| crystal | space group | system | functional | remark | result | experiment |
|---|---|---|---|---|---|---|
| wurtzite AlN | P63mc | (10-10) surface, 10.8 Å film | PBEsol | - | electron affinity 3.03 eV | AlN (P63mc): electron affinity 1.9 eV |
| B1 strontium sulfide | - | F dopant on a S site (F_S), 1 in every 16 substituted | PBE | - | lattice constant a 6.029 Å; mean distance from the doped site to its 6 nearest neighbours 3.029 Å; change in volume per atom -1.319 % | - |
| 1T-tantalum disulfide | #164 | two-dimensional structure, number of layers: 4 | LDA | - | work function 5.38 eV | TaS2 (P-3m1): work function 5.2 eV |
| lautite (CuAsS) | Pnma | Li substituting for Cu, 1 in 8 | PBE | - | density of states within about 0.4 eV of the Fermi level 0.092 states/eV per atom | - |
| antimony telluride (Sb2Te3) | #166 | two-dimensional structure, 1L nanosheet | PET-OMAD-S+D3(BJ) (machine-learned potential) | - | cleavage energy 0.80 J/m² | - |
| Heusler TiRu2Al | - | (1 1 0) face, film 8.5 angstroms in thickness | PBEsol | - | work function 4.70 eV | - |
| ordered InTe0.5Se0.5 | #160 | two-dimensional structure, number of layers: 3 | LDA | doubtful | electron affinity 4.52 eV | - |
| LiBiCl4 | #12 | - | PBE+D3(BJ) | - | mean spacing of the layers 5.857 Å | - |
| bismuth telluride (Bi2Te3) | #166 | two-dimensional structure, 1L nanosheet | vdW-DF-cx | - | ionization potential 5.47 eV | Bi2Te3 (R-3m): ionisation energy 5.3 eV (photoemission threshold) |
| magnesium germanium nitride (MgGeN2) | #156 | (11-20) face, film 6.5 angstroms in thickness | PBE | - | electron affinity 4.09 eV | - |
| D019 MoCo3 | P63/mmc | Ru substituting for Co, 1 in 18 | PBE | - | substitution energy 0.16 eV | - |
| CoNiSi4 | #123 | Mn dopant on a Ni site (Mn_Ni), 1 in every 4 substituted | PBE | - | lattice constant a 3.806 Å; lattice constant c 5.400 Å; mean distance from the doped site to its 8 nearest neighbours 2.327 Å; change in volume per atom 0.339 % | - |
| Cd3ZnS2Se2 | #156 | neutral antisite Cd on the Se sublattice (Cd_Se) (next to 1 Cd and 3 Zn), 32 atoms/cell | HSE06@PBE | - | theoretical widest gap near the Fermi level 1.224 eV; theoretical gap between filled and empty levels 0.409 eV | - |
| ferroelectric LiNbO3 | R3c | - | PBEsol | - | volume 10.6 Å³ per atom | volume 10.63 Å³/atom (293 K, diffraction) |
| trigonal tellurium | - | neutral lattice vacancy (V_Te), +1% biaxial strain in the (0001) plane, 27-atom supercell | LDA | doubtful | net spin moment of the cell 0.000 μB | - |
| MoSn3O8 | #65 | - | HSE06 | - | largest spin moment on one atom 1.058 μB | - |